DFT results

## rutile F2Ni
hybrid DFT (HSE06) results
cell volume per atom: 11.2 A^3/atom
measured: volume 11.11 Å³/atom (diffraction)

## Pd(IO3)2 (Pbca)
r2SCAN0 results
cell volume per atom: 15.0 A^3/atom
measured: volume 14.76 Å³/atom (293 K, diffraction)

## smithsonite (ZnCO3) (R-3c)
DFT (r2SCAN) results
cell volume per atom: 9.3 A^3/atom
measured: volume 9.39 Å³/atom (diffraction)

## Hg3S4Tl2 (C2/c)
rev-vdW-DF2 results
cell volume per atom: 26.3 A^3/atom
measured: volume 25.07 Å³/atom (293 K, diffraction)

## PbSe2Ta (P-6m2)
BEEF-vdW results
cell volume per atom: 25.3 A^3/atom
measured: volume 23.96 Å³/atom (diffraction)

## D022 Al3Nb
hybrid DFT (HSE06) results
cell volume per atom: 15.7 A^3/atom

## Ba(IO3)2·H2O (C2/c)
AM05 results
cell volume per atom: 15.2 A^3/atom
measured: volume 14.91 Å³/atom (diffraction)

## LuNiSi3 (Cmmm)
DFT-PBEsol results
cell volume per atom: 15.4 A^3/atom

## B2 GaRu
PET-MAD (a learned potential that was trained on r2SCAN), at its own relaxed structure and not DFT's results
cell volume per atom: 13.5 A^3/atom
measured: volume 13.64 Å³/atom (diffraction)

## B2CeCo3 (P6/mmm)
r2SCANh results
cell volume per atom: 11.1 A^3/atom
measured: volume 11.23 Å³/atom (diffraction)

## Bi4CsTe6 (C2/m)
r2SCANh results
cell volume per atom: 38.1 A^3/atom
measured: volume 36.49 Å³/atom (293 K, diffraction)

## Ag2NbP2S8 (Pnma)
hybrid DFT (HSE06) results
cell volume per atom: 22.0 A^3/atom
measured: volume 20.92 Å³/atom (diffraction)

## GeRu2Ti (Fm-3m)
r2SCAN-L results
cell volume per atom: 13.9 A^3/atom

## CInZr2 MAX phase
BEEF-vdW results
cell volume per atom: 18.6 A^3/atom

## FeMo2O8Rb (P-3m1)
vdW-DF3-opt2 results
cell volume per atom: 17.3 A^3/atom

## Gd5Si3 (P63/mcm)
HSE06+D3 results
cell volume per atom: 24.1 A^3/atom
measured: volume 25.19 Å³/atom (diffraction)

## zircon (O4SiZr)
LAK results
cell volume per atom: 11.1 A^3/atom
measured: volume 10.86 Å³/atom (diffraction)

## hcp Gd
B3LYP results
cell volume per atom: 35.2 A^3/atom
measured: volume 33.05 Å³/atom (106 K, diffraction)

## Li2SO4·H2O (P21)
DFT (LDA) results
cell volume per atom: 9.6 A^3/atom
measured: volume 10.33 Å³/atom (diffraction)

## alpha-FeP4 (P21/c)
LAK results
cell volume per atom: 14.9 A^3/atom
measured: FeP4 (C2221): volume 14.13 Å³/atom (diffraction)

## CsAg5Te3 (P42/mnm)
hybrid DFT (HSE06) results
cell volume per atom: 28.6 A^3/atom
measured: volume 27.51 Å³/atom (diffraction)

## Ba2BiInSe5 (Cmc21)
DFT-PBEsol results
cell volume per atom: 29.6 A^3/atom
measured: volume 30.29 Å³/atom (293 K, diffraction)

## calcite-type BGaO3
optB88-vdW results
cell volume per atom: 8.8 A^3/atom
measured: volume 8.53 Å³/atom (100 K, diffraction)

## vacancy-ordered double perovskite Br6Rb2Sn (Fm-3m)
r2SCAN+D3 results
cell volume per atom: 33.4 A^3/atom

## tolbachite (Cl2Cu) (C2/m)
hybrid DFT (HSE06) results
cell volume per atom: 26.7 A^3/atom
measured: volume 21.92 Å³/atom (diffraction)

## CeCu2Si2 (I4/mmm)
DFT (r2SCAN) results
cell volume per atom: 16.4 A^3/atom
measured: volume 16.59 Å³/atom (198 K, diffraction)

## Cu2O5S2Sc2Sr3 (I4/mmm)
PBE+D3 results
cell volume per atom: 15.1 A^3/atom
measured: volume 15.42 Å³/atom (diffraction)

## Co2GeMn (Fm-3m)
r2SCAN+D4 results
cell volume per atom: 11.4 A^3/atom

## PbPd3 (Pm-3m)
PBE0 results
cell volume per atom: 16.8 A^3/atom
measured: volume 16.16 Å³/atom (diffraction)

## Ba4Ru3O10 (Cmce)
r2SCAN, at 300 K with vibrations results
cell volume per atom: 15.0 A^3/atom

## Os (P63/mmc)
r2SCAN, at 300 K with vibrations results
cell volume per atom: 14.1 A^3/atom
measured: volume 13.98 Å³/atom (diffraction)

## FePb4S14Sb6 (P21/c)
r2SCAN+D3 results
remark: D3 may have made this false
cell volume per atom: 24.2 A^3/atom
measured: volume 23.81 Å³/atom (diffraction)